DFT results

SOGGA predicts that Ti2Ru2CoCuAl2 (P-4m2) (ordering with P-4m2 symmetry, 100% of pairs unlike) has an average volume per atom of 13 Å³ per atom.
PET-OMAD-S (machine-learned potential) gives Mg2Pb3SnS6 (P3m1) a formation enthalpy of -0.8 eV per atom.
HSE06+D3 gives C8H8N18O8 (P-1) an a of 7.619 Å, a unit-cell parameter b of 8.016 Å, a cell parameter along the c axis of 7.877 Å, a crystal density of 1.841 g/cm³, an average distance from each atom to its closest neighbor of 1.191 Å and a shortest O–neighbor distance in the first coordination shell of 1.217 Å. Measurements on it find a = 7.539, b = 7.872, c = 7.974 Å (single crystal, 85 K, single-crystal X-ray diffraction, on the paper's own axes).
r2SCAN predicts that CrRuGa (P3m1) has a net magnetic moment μ of 1.0 μB/atom.